DFT results

Task: estimate the r²SCAN result for CsLiCdS2 in I-4m2.
Answer: atomic volume 26.0 Å^3/atom

Q: What does rev-vdW-DF2 give for Sb2Te5 in C2/m?
A: The atomic volume is 35.3 Å^3/atom.

Task: estimate the BEEF-vdW result for V2TaSn in Cmcm (-1.5% biaxial strain in the (001) plane).
Answer: atomic volume 16.2 Å^3/atom

Q: What does MS0 give for LaRh2Si2P in I4/mmm?
A: The atomic volume is 19.0 Å^3/atom.

Q: What does PET-OMAD-S (machine-learned potential) give for Cu3TaS2Te2 in Cmm2?
A: The atomic volume is 22.6 Å^3/atom.

Task: estimate the TM result for LaZr2Ir2 in I4/mmm.
Answer: atomic volume 22.5 Å^3/atom

Task: estimate the GGA-PBEsol result for SnPbYI7 in Cm.
Answer: atomic volume 40.0 Å^3/atom

Task: estimate the HSE result for CdSn2Se2Te in P3m1 (biaxially strained by -1.5% in the (0001) plane).
Answer: atomic volume 27.4 Å^3/atom

Task: estimate the GGA-PBEsol result for Ti2Co3NiAl6 in I4mm.
Answer: atomic volume 12.8 Å^3/atom

Task: estimate the HSE result for Ag2MnGeS4 in I-4.
Answer: atomic volume 22.5 Å^3/atom

Q: What does HISS+SOC give for Hf2Ge in I4/mcm ([100] axis strained uniaxially by +4.5%)?
A: The atomic volume is 19.6 Å^3/atom.

Task: estimate the HSE result for GaAlAsSb in Pmc21 (biaxially strained by +1% in the (100) plane).
Answer: atomic volume 26.3 Å^3/atom

Q: What does r²SCAN give for AgAlSnSe4 in I-4?
A: The atomic volume is 27.5 Å^3/atom.

Task: estimate the r²SCAN result for TaVPd10 in C2/m.
Answer: atomic volume 14.9 Å^3/atom

Task: estimate the PET-MAD-S 1.6 (machine-learned potential) result for Cu2AlGaI8 in C2.
Answer: atomic volume 37.0 Å^3/atom

Task: estimate the GGA-PBEsol result for HgCd3STe3 in R3m.
Answer: atomic volume 31.8 Å^3/atom

Q: What does rMS-RPBEl give for Ba3GaO in Pm-3m?
A: The atomic volume is 32.9 Å^3/atom.

Task: estimate the GGA-PBEsol result for CuAgAl2Te4 in I-4.
Answer: atomic volume 28.4 Å^3/atom

Task: estimate the vdW-DF3-opt1 result for AuCd-type MoPt.
Answer: atomic volume 15.1 Å^3/atom

Task: estimate the SOGGA result for TiSnO4 in Cmmm.
Answer: atomic volume 11.2 Å^3/atom

Task: estimate the vdW-DF3-opt2 result for SnAs3 in Pmm2.
Answer: atomic volume 23.2 Å^3/atom

Q: What does MACE-MPA-0 (machine-learned potential) give for La2Ni3Ge in P-6m2?
A: The atomic volume is 20.4 Å^3/atom.

Task: estimate the SevenNet-0 (machine-learned potential) result for Ba6Bi2SbBr3 in C2/m.
Answer: atomic volume 42.4 Å^3/atom

Q: What does r²SCAN+SOC give for VWGe4 in C2/m?
A: The atomic volume is 14.8 Å^3/atom.

Task: estimate the PET-MAD-S 1.6 (machine-learned potential) result for Ta2NbSi in Ama2 (biaxially strained by +0.5% in the (010) plane).
Answer: atomic volume 16.8 Å^3/atom

Task: estimate the r²SCAN result for ZrTe2 in P21/m.
Answer: atomic volume 29.8 Å^3/atom

Q: What does r²SCAN give for Si3Ge7 in R3m?
A: The atomic volume is 21.9 Å^3/atom.

In experiments on unstrained MgMoN2 (P63/mmc), the volume is 9.68 Å³/atom (298 K, diffraction).
Task: estimate the vdW-DF3-opt1 result for MgMoN2 in P63/mmc (biaxially strained by +3% in the (10-10) plane).
Answer: atomic volume 10.1 Å^3/atom

Experiment gives As4S5 (P21/m) a volume of 25.16 Å³/atom (diffraction).
Task: estimate the rVV10 result for As4S5 in P21/m.
Answer: atomic volume 25.5 Å^3/atom

Experimentally, BaMg2Sb2 (P-3m1) has a volume of 31.92 Å³/atom (diffraction).
Task: estimate the PET-OMat-S (machine-learned potential) result for BaMg2Sb2 in P-3m1.
Answer: atomic volume 33.1 Å^3/atom

Task: estimate the LAK result for TaMo in Fd-3m.
Answer: atomic volume 17.4 Å^3/atom

When unstrained CoSn2 (I4/mcm) is measured, the volume is 18.42 Å³/atom (diffraction).
Task: estimate the r²SCAN result for CoSn2 in Fm-3m (biaxially strained by +0.5% in the (001) plane).
Answer: atomic volume 19.4 Å^3/atom